First-principles data

HSE predicts that a neutral Pb-on-Ti antisite in tetragonal PbTiO3 (space group P4mm) (under +2% of biaxial strain in the (001) plane, 40-atom cell) has a theoretical maximum bandgap in the neighbourhood of the Fermi energy of 2.894 eV and a theoretical gap between the highest occupied and lowest unoccupied levels of 2.894 eV.
GGA-PBEsol predicts that a sheet of SnBiSbTe4 has a theoretical maximum bandgap in the neighbourhood of the Fermi energy of 0.661 eV and a theoretical gap between the highest occupied and lowest unoccupied levels of 0.661 eV.
HSE06@PBE predicts that beta-salt of tartar has a theoretical maximum bandgap in the neighbourhood of the Fermi energy of 5.848 eV and a theoretical gap between the highest occupied and lowest unoccupied levels of 5.848 eV.
HSE06@PBE gives ordered Sn0.5Si0.5C (space group R3m, No. 160) a theoretical maximum bandgap in the neighbourhood of the Fermi energy of 1.749 eV and a theoretical gap between the highest occupied and lowest unoccupied levels of 1.749 eV.
HSE predicts that a neutral vacant C site in CaC2-type strontium acetylide (24-site supercell) has a theoretical maximum bandgap in the neighbourhood of the Fermi energy of 1.234 eV, a theoretical gap between the highest occupied and lowest unoccupied levels of 0.674 eV, a M_tot per cell of 2 μ_B and a maximum site-projected spin moment of 0.726 μ_B.
PBE0 predicts that NbO5Ta (space group Pm, No. 6) (at a (001) biaxial strain of +2.4%, indices referred to the ordered structure's axes) has a theoretical maximum bandgap in the neighbourhood of the Fermi energy of 3.537 eV and a theoretical gap between the highest occupied and lowest unoccupied levels of 3.537 eV.
LAK gives Pb substituting for Ga (site 2 of 2) in ordered Ga0.4Al0.6As (space group Cm, No. 8) (sublattice concentration 1/6) a theoretical maximum bandgap in the neighbourhood of the Fermi energy of 0.992 eV and a theoretical gap between the highest occupied and lowest unoccupied levels of 0.000 eV.
mBJ gives neutral Ti on the Si site in benitoite-type BaO9Si3Ti (28-site supercell) a theoretical maximum bandgap in the neighbourhood of the Fermi energy of 4.298 eV and a theoretical gap between the highest occupied and lowest unoccupied levels of 4.298 eV.
PBE+D3(BJ) gives ordered Cd0.5Zn0.5Sn0.5Ge0.5O3 (space group R3, No. 146) a theoretical maximum bandgap in the neighbourhood of the Fermi energy of 1.512 eV and a theoretical gap between the highest occupied and lowest unoccupied levels of 1.512 eV.
PBE0@PBE predicts that neutral P on the As site (next to 1 Al and 3 Ga) in ordered Ga0.2Al0.8P0.6As0.4 (space group Cm, No. 8) (30-site supercell) has a theoretical maximum bandgap in the neighbourhood of the Fermi energy of 2.530 eV and a theoretical gap between the highest occupied and lowest unoccupied levels of 2.530 eV.
GGA-PBE predicts that Al substituting for Si in magnesium metasilicate (space group R32, No. 155) (sublattice concentration 1/8) has a theoretical maximum bandgap in the neighbourhood of the Fermi energy of 4.835 eV and a theoretical gap between the highest occupied and lowest unoccupied levels of 0.000 eV. Measurements on undoped MgSiO3 (enstatite, Pbca) find a band gap of 8.8 eV (300 K, normal-incidence specular reflectance).
r²SCAN predicts that Si substituting for Ga (next to 4 P) in Ga5P4As (space group Imm2) (10% Si) has a theoretical maximum bandgap in the neighbourhood of the Fermi energy of 1.302 eV and a theoretical gap between the highest occupied and lowest unoccupied levels of 0.000 eV. Experimentally, undoped Ga5P4As (alloy, F-43m) has a band gap of 2.2 eV (300 K).
GGA-PBEsol gives a neutral vacant C site (site 6 of 8) in ordered Sn0.125Si0.875C (space group Pm, No. 6) (32-site supercell) a theoretical maximum bandgap in the neighbourhood of the Fermi energy of 0.520 eV and a theoretical gap between the highest occupied and lowest unoccupied levels of 0.000 eV.
HSE06@PBE gives a neutral vacant H site in perovskite potassium magnesium hydride (40-site supercell) a theoretical maximum bandgap in the neighbourhood of the Fermi energy of 2.035 eV, a theoretical gap between the highest occupied and lowest unoccupied levels of 1.060 eV and a maximum site-projected spin moment of 0.034 μ_B.
mBJ gives Nb substituting for Si in stishovite (silicon(IV) oxide) (sublattice concentration 1/8) a theoretical maximum bandgap in the neighbourhood of the Fermi energy of 2.146 eV and a theoretical gap between the highest occupied and lowest unoccupied levels of 1.881 eV. When undoped SiO2 (P42/mnm) is measured, the optical gap is 8.75 eV (single crystal, 290 K, optical absorption threshold).
LDA gives Al4N3P (space group Pm, No. 6) (at a (001) biaxial strain of +1.5%, indices referred to the ordered structure's axes) a theoretical maximum bandgap in the neighbourhood of the Fermi energy of 0.512 eV and a theoretical gap between the highest occupied and lowest unoccupied levels of 0.512 eV.
PBE0 predicts that a neutral vacant Li site (8-fold site) in body-centered tetragonal lithium boronitride (24-site supercell) has a theoretical maximum bandgap in the neighbourhood of the Fermi energy of 4.245 eV and a theoretical gap between the highest occupied and lowest unoccupied levels of 0.000 eV.
TPSS gives Cl substituting for O in sinoite (disilicon dinitride oxide) (sublattice concentration 1/6) a theoretical maximum bandgap in the neighbourhood of the Fermi energy of 3.885 eV and a theoretical gap between the highest occupied and lowest unoccupied levels of 0.520 eV.
HSE gives neutral Si on the Ge site (site 2 of 2) in Ge2N4Si (space group Cc, No. 9) (28-site supercell) a theoretical maximum bandgap in the neighbourhood of the Fermi energy of 4.086 eV and a theoretical gap between the highest occupied and lowest unoccupied levels of 4.086 eV.
rVV10 gives O substituting for F in K2PtF6 (space group P-3m1) (8.33% O) a theoretical maximum bandgap in the neighbourhood of the Fermi energy of 1.269 eV and a theoretical gap between the highest occupied and lowest unoccupied levels of 0.260 eV.
PBE0 gives alpha-PbO2-type GeO2 (space group Pbcn) a theoretical maximum bandgap in the neighbourhood of the Fermi energy of 4.624 eV and a theoretical gap between the highest occupied and lowest unoccupied levels of 4.624 eV. In the lab, GeO2 (rutile, P42/mnm) shows a band gap of 4.68 eV.
HSE gives Ta substituting for Ti in rutile titanium(IV) oxide (space group P42/mnm, No. 136) (25% Ta-doped, under -1% (001) epitaxial strain) a theoretical maximum bandgap in the neighbourhood of the Fermi energy of 2.997 eV, a theoretical gap between the highest occupied and lowest unoccupied levels of 0.000 eV, a M_tot per cell of 1 μ_B and a maximum site-projected spin moment of 0.384 μ_B. In the lab, undoped TiO2 (rutile, P42/mnm) shows a band gap of 3.0 eV (bulk).
LDA predicts that Al3As2Sb (space group Cm, No. 8) has a theoretical maximum bandgap in the neighbourhood of the Fermi energy of 1.013 eV and a theoretical gap between the highest occupied and lowest unoccupied levels of 1.013 eV.
HSE06@PBE gives Au substituting for Be in BeO2Zn (space group I-42d, No. 122) (sublattice concentration 1/8) a theoretical maximum bandgap in the neighbourhood of the Fermi energy of 1.614 eV, a theoretical gap between the highest occupied and lowest unoccupied levels of 1.231 eV, a M_tot per cell of 1 μ_B and a maximum site-projected spin moment of 0.318 μ_B.
r²SCAN gives diamond cubic Si (space group Fd-3m) a theoretical maximum bandgap in the neighbourhood of the Fermi energy of 0.713 eV and a theoretical gap between the highest occupied and lowest unoccupied levels of 0.713 eV. In the lab, it shows a band gap of 1.12 eV (cubic, 298 K).
PBE+D3(BJ) gives Ta substituting for Mo (site 2 of 4) in ordered MoSe1.25S0.75 (space group Cm, No. 8) (sublattice concentration 1/8) a theoretical maximum bandgap in the neighbourhood of the Fermi energy of 0.557 eV and a theoretical gap between the highest occupied and lowest unoccupied levels of 0.000 eV.
HSE06@PBE predicts that GeC7 (space group P-43m) has a theoretical maximum bandgap in the neighbourhood of the Fermi energy of 3.510 eV and a theoretical gap between the highest occupied and lowest unoccupied levels of 3.510 eV.
revPBE+D3(BJ) predicts that AlGaO3 (space group R-3, No. 148) has a theoretical maximum bandgap in the neighbourhood of the Fermi energy of 4.116 eV and a theoretical gap between the highest occupied and lowest unoccupied levels of 4.116 eV. Experimentally, AlGaO3 (alloy, R-3c) has a band gap of 6.45 eV (film, XPS energy-loss onset).
HSE predicts that Al6As5Sb (space group P3m1, No. 156) has a theoretical maximum bandgap in the neighbourhood of the Fermi energy of 1.277 eV and a theoretical gap between the highest occupied and lowest unoccupied levels of 1.277 eV.
HSE gives a substitutional P atom in a sheet of carbon (sublattice concentration 1/32) (remark: doubtful) a theoretical maximum bandgap in the neighbourhood of the Fermi energy of 1.083 eV.
HSE predicts that a neutral vacant S site in AgNa3S2 (space group Ibam, No. 72) (24-site supercell) has a theoretical maximum bandgap in the neighbourhood of the Fermi energy of 1.829 eV and a theoretical gap between the highest occupied and lowest unoccupied levels of 1.829 eV.
GGA-PBE predicts that ordered Sn1.5Ge1.5N4 (space group R3, No. 146) has a theoretical maximum bandgap in the neighbourhood of the Fermi energy of 0.731 eV and a theoretical gap between the highest occupied and lowest unoccupied levels of 0.731 eV.